Calculated properties

Calculations on K2BeSe2 [Ibam] with r²SCAN+rVV10 yield a bulk modulus of 29 GPa.

Calculations on TlPd2Se3 [P-3m1] with r²SCAN+rVV10 yield a bulk modulus of 38 GPa.

Calculations on Ac2BiO2 [I4/mmm] with r2SCAN yield a bulk modulus of 58 GPa.

Calculations on GaY<sub>3</sub>N [No. 221] with r2SCAN yield a bulk modulus of 95 GPa.

Calculations on Mn<sub>3</sub>B [No. 63] with r2SCAN yield a bulk modulus of 112 GPa.

With r²SCAN+rVV10, we obtain for Mo3Se4 [R-3] a bulk modulus of 42 GPa.

Calculations on TiTa8 [I4/mmm] with r2SCAN yield a bulk modulus of 186 GPa.

Calculations on Ti4O5 [I4/m] with PBEsol yield a bulk modulus of 220 GPa.

Calculations on GaS (gallium(II) sulfide) [No. 166] with r²SCAN+rVV10 yield a bulk modulus of 36 GPa. When GaS (P63/mmc) is measured, the bulk modulus is 37 GPa.

Calculations on Pt<sub>3</sub>Ac<sub>4</sub>Te [No. 38] with r2SCAN yield a bulk modulus of 64 GPa.

With r2SCAN, we obtain for Mo4Cr5 [I4/mmm] a bulk modulus of 163 GPa.

Calculations on Cr<sub>2</sub>Ti<sub>2</sub>C<sub>3</sub> [No. 166] with r2SCAN yield a bulk modulus of 161 GPa.

Calculations on Pt2Te [P63/mmc] with r2SCAN yield a bulk modulus of 162 GPa.

Calculations on TaVO5 [Pnma] with r²SCAN+U yield a bulk modulus of 124 GPa.

With r²SCAN+rVV10, we obtain for Nb3Te2 [C2/m] a bulk modulus of 102 GPa.

With r2SCAN, we obtain for Mn3Sn [Pm-3m] a bulk modulus of 78 GPa. In the lab, Mn3Sn (hexagonal kagome, antiferromagnetic, P63/mmc) shows a bulk modulus of 64.5 GPa (single crystal, 300 K, resonant ultrasound spectroscopy).